DFT results

YRuAl$_2$ in Cmcm, #63, lattice parameters set to YCoAl$_2$ values / PET-OMat-S (machine-learned potential) (remark: without LO-TO splitting) / highest optical phonon frequency at Γ 357 1/cm
ZrRh$_2$Au in P4/mmm, #123, lattice parameters set to ZrRh$_2$Cu values / PBEsol (remark: without LO-TO splitting) / highest optical phonon frequency at Γ 245 1/cm
Zr$_4$Cu$_3$In in P4/mmm, #123 / PBEsol (remark: without LO-TO splitting) / highest optical phonon frequency at Γ 220 1/cm
BaCdOSe in P6$_3$mc, #186 / PBEsol (remark: without LO-TO splitting) / highest optical phonon frequency at Γ 500 1/cm
Ga3P2Sb in I-4m2, +1.6% biaxial strain in the (001) plane / PBEsol (remark: without LO-TO splitting) / highest optical phonon frequency at Γ 334 1/cm; vs experimental value: Ga3P2Sb (alloy, F-43m): highest zone-centre phonon = 335 cm⁻¹ (film, Raman scattering)
CuBiOTe in P4/nmm, #129, under uniaxial strain of +0.75% in the [100] direction / r2SCAN (remark: without LO-TO splitting) / highest optical phonon frequency at Γ 371 1/cm
ordered Mg$_{0.8}$Zn$_{0.2}$O in R$\bar{3}$m, #166, under 6 GPa / PBEsol (remark: without LO-TO splitting) / highest optical phonon frequency at Γ 691 1/cm
Rb$_2$BeO$_2$ in I4/mmm, #139 / MACE-MPA-0 (machine-learned potential) (remark: without LO-TO splitting) / highest optical phonon frequency at Γ 1400 1/cm
CuNb2Sb3 in P-4m2, -1.5% uniaxial strain along [001] / PET-MAD-S 1.6 (machine-learned potential) (remark: without LO-TO splitting) / highest optical phonon frequency at Γ 222 1/cm
CsGeSbI$_6$ in P312, #149, under 2 GPa / LDA (remark: without LO-TO splitting) / highest optical phonon frequency at Γ 180 1/cm
antifluorite K$_2$S / PBEsol (remark: without LO-TO splitting) / highest optical phonon frequency at Γ 166 1/cm
W2GeSi3 in Cm / MACE-MPA-0 (machine-learned potential) (remark: without LO-TO splitting) / highest optical phonon frequency at Γ 381 1/cm
AuCuGaAl in Cmme / PET-OMat-S (machine-learned potential) (remark: without LO-TO splitting) / highest optical phonon frequency at Γ 305 1/cm
Zr$_4$SnC$_2$Se in P$\bar{6}$m2, #187 / MACE-MPA-0 (machine-learned potential) (remark: without LO-TO splitting) / highest optical phonon frequency at Γ 467 1/cm
NiCu$_2$In$_4$ in R$\bar{3}$m, #166, +2% biaxial strain parallel to (0001) / r2SCAN (remark: without LO-TO splitting) / highest optical phonon frequency at Γ 246 1/cm
AuIn$_3$P$_2$Te$_2$ in P$\bar{4}$m2, #115 / r2SCAN (remark: without LO-TO splitting) / highest optical phonon frequency at Γ 302 1/cm
SrCaZnS$_3$ in C2/c, #15 / r2SCAN (remark: without LO-TO splitting) / highest optical phonon frequency at Γ 304 1/cm
TiSe in P6$_3$/mmc, #194, under uniaxial strain of -1% in the [0001] direction / PBEsol+D3(BJ) (remark: without LO-TO splitting) / highest optical phonon frequency at Γ 299 1/cm
Sb$_4$Se$_3$ in R$\bar{3}$m, #166, under 3 GPa / PET-OMat-S+D3(BJ) (machine-learned potential) (remark: without LO-TO splitting) / highest optical phonon frequency at Γ 195 1/cm
PdPt$_3$ in I4/mmm, #139 / PBEsol (remark: without LO-TO splitting) / highest optical phonon frequency at Γ 208 1/cm
Rb$_3$ZnF$_6$ in P$\bar{1}$, #2 / PBEsol (remark: without LO-TO splitting) / highest optical phonon frequency at Γ 432 1/cm
Zr$_4$NiSn in I422, #97 / MACE-MPA-0 (machine-learned potential) (remark: without LO-TO splitting) / highest optical phonon frequency at Γ 197 1/cm
ordered Sn$_{0.5}$Si$_{0.5}$O$_2$ in Cmmm, #65 / PET-OMAD-S (machine-learned potential) (remark: without LO-TO splitting) / highest optical phonon frequency at Γ 822 1/cm
MgV2O6 in C2/m, -2.4% uniaxial strain along [100] / PBEsol (remark: doubtful: a label or description may not fit the structure that was computed; without LO-TO splitting) / highest optical phonon frequency at Γ 996 1/cm; vs experimental value: unstrained MgV2O6 (C2/m): highest zone-centre phonon = 925 cm⁻¹ (powder, Raman)